First-principles data

Calculations on Ga₄Co₃Fe in P4/mmm, tetragonal with HISS yield a calculated band gap Eg of 0.0 eV.

With EAM (force field), we obtain for Ti4PdAg in Cmmm (remark: doubtful: it relaxed to a cell whose proportions differ from the given one's by over 8%) a Voigt–Reuss–Hill shear modulus of 32.95 GPa, a polycrystalline Young's modulus (Hill) of 89.68 GPa, a polycrystalline Poisson's ratio ν (Hill average) of 0.361, a longitudinal wave speed cL in a polycrystal of 4.855 km/s, a transverse acoustic velocity vT in polycrystalline form of 2.264 km/s and a θD from elastic constants of 292.5 K.

Calculations on CuNiPdSi in I4̄m2, tetragonal with TPSS yield a near-Fermi-level density of states (DOS, window half-width ≈ 0.2 eV) of 0.425 states/eV per atom and a mean Fermi speed of 6.138 10⁵ m/s.

Calculations on Al₂In₂AsN₃ in P3m1, trigonal with rev-vdW-DF2 (remark: doubtful: it includes the strain energy of another functional's geometry) yield an E_f of -0.5 eV per atom.

Calculations on Ta2W2Cu in C2/m (on the lattice of Ta2W2Mo) with r²SCAN+SOC yield a near-Fermi-level density of states (DOS, window half-width ≈ 0.2 eV) of 0.891 states/eV per atom.

Experiment gives RbLaS2 (R-3m) a band gap of 3.84 eV (doped, band edge in photoluminescence excitation). Calculations on RbLaS2 in R3m with hybrid DFT (HSE06) yield a calculated band gap Eg of 3.6 eV.

With DFT (r2SCAN), we obtain for NiV₅ in P2/m, monoclinic (+0.5% isotropic strain within the (001) plane) a mean atomic volume of 13 Å3/atom.

With SCAN, we obtain for Ni₂ZrP₂ in I4/mmm, tetragonal a near-Fermi-level density of states (DOS, window half-width ≈ 0.2 eV) of 0.343 states/eV per atom.

Calculations on quaternary Heusler SnNiCoMn ((001) in-plane biaxial strain of +1%, no out-of-plane cell relaxation) with DFT (r2SCAN) yield a lowest optical-branch frequency at the BZ center (negative for an imaginary mode) of 185.6 1/cm.

With rVV10, we obtain for PtSnHf₂S₈ in P3m1, trigonal a lowest optical-branch frequency at the BZ center (negative for an imaginary mode) of 17.21 1/cm.

With DFT (PBEsol), we obtain for In₃CdBa in I4̄m2, tetragonal (under uniaxial strain of +2% in the [100] direction, other dimensions fixed) a lowest optical-branch frequency at the BZ center (negative for an imaginary mode) of 26.15 1/cm.

With DFT (PBEsol), we obtain for Cu3GeS4 in I-42m an E_f of -0.4 eV per atom.

Experimentally, unstrained GeO2 (P3221) has a volume of 13.53 Å³/atom (diffraction). With DFT (r2SCAN), we obtain for α-quartz GeO2 in P3121 (+0.8% uniaxial strain along [1-100]) a mean atomic volume of 14 Å3/atom.

With hybrid DFT (HSE06), we obtain for La₂Ge₂S in R3̄m, rhombohedral a B0 of 71 GPa.

Calculations on RhP in P63/mmc with DFT (r2SCAN) yield a ρ of 7.705 g/cm³, an average nearest-neighbor distance ⟨dNN⟩ of 2.437 Å, an a-axis lattice constant of 3.528 Å, a unit cell dimension c of 5.355 Å and an average nearest-neighbor distance at the 6-coordinate P site of 2.437 Å.

Calculations on YCuTe₂ in I4̄2d, tetragonal with HISS yield a mean atomic volume of 34 Å3/atom.

With DFT (PBEsol), we obtain for Li₆OTe₂ in P3̄m1, trigonal a θD from elastic constants of 326.5 K.

With MACE-MPA-0 (machine-learned potential), we obtain for Lu2InSn3O6 in C2/m a B0 of 97 GPa.

With TM, we obtain for V₂WTaS₈ in Pmm2, orthorhombic (remark: doubtful: it includes the strain energy of another functional's geometry) an E_f of -1.0 eV per atom.

With DFT (r2SCAN), we obtain for InScK₂O₄ in P2/m, monoclinic (remark: without LO-TO splitting) a top zone-centre optical mode of 523 1/cm.

Calculations on Nb₂TaZrGe₂ in P4mm, tetragonal with DFT (r2SCAN) yield a near-Fermi-level density of states (DOS, window half-width ≈ 0.4 eV) of 0.385 states/eV per atom and an ω_max(Γ) of the simulation cell of 311.0 1/cm.

With DFT-LDA, we obtain for BAlPSb in R3m a calculated band gap Eg of 0.7 eV.

Calculations on PbP2O6 in C2/m with PBEsol+U yield a directionally averaged hole effective mass (harmonic mean) of 1.587 m_0.

Calculations on PbSnCd₂Ge₂P₂As₂ in P1, triclinic ((100) in-plane biaxial strain of +1.6%, no out-of-plane cell relaxation) with DFT (r2SCAN) (remark: without LO-TO splitting) yield a top zone-centre optical mode of 311 1/cm.